Crystal; Symmetry; System; Method; Remark; Result; measured
FeK3O3; C2/m, no. 12; -; r2SCAN+U; -; net moment per magnetic atom with spins free to turn 0.00 μB; -
V3Si2O8; P2_1/c, no. 14; -; r²SCAN; the magnetic order is undecided; magnetic moment 0.5 μB per atom; -
PtSr2B10; Pbam, no. 55; -; r²SCAN; -; magnetic moment 0.0 μB per atom; -
Al2NbTi3; P-3m1, no. 164; -; GGA-PBEsol; -; magnetic moment 0.0 μB per atom; -
BiLa3O6; R-3, no. 148; -; the RPA on a reaction (on r2SCAN's orbitals, with some energies from r2SCAN); from its rivals; mean voltage with Li down to 1.5 V by the RPA 1.91 V; -
(1 1 0) NiCoTi2 surface; Fm-3m, no. 225; -; r²SCAN; -; work function 4.1 eV; -
Nb2SrO4; Pbcm, no. 57; -; r²SCAN; -; formation energy -2.9 eV per atom; -
Ta3Sb; Pm-3n; -; r²SCAN; -; formation energy -0.2 eV per atom; -
GaSI; Pnnm, no. 58; -; optB86b-vdW; -; magnetic moment 0.0 μB per atom; -
GdScO3; Pnma; (121) surface; r²SCAN; -; surface energy 1.3 J/m²; -
2H-indium arsenide; -; -; r2SCAN+rVV10; -; relative energy of the rock-salt form 189 meV per atom; -
Hf2TaGe2; P4/mbm; (201) surface; r²SCAN; -; surface energy 2.0 J/m²; -
β-Ga2Se3; Cc; -; r2SCAN+rVV10; -; volume 25 Å³ per atom; volume = 24.56 Å³/atom (diffraction)
ordered MgGe0.5Si0.5P2; I-4, no. 82; -; r²SCAN; -; formation energy -0.5 eV per atom; -
Bi2BeTi6; P-62m, no. 189; -; r²SCAN; -; volume 18 Å³ per atom; -
AlK3O3; C2/m, no. 12; -; r²SCAN; -; "shear modulus 17 GPa; Young's modulus 46 GPa"; -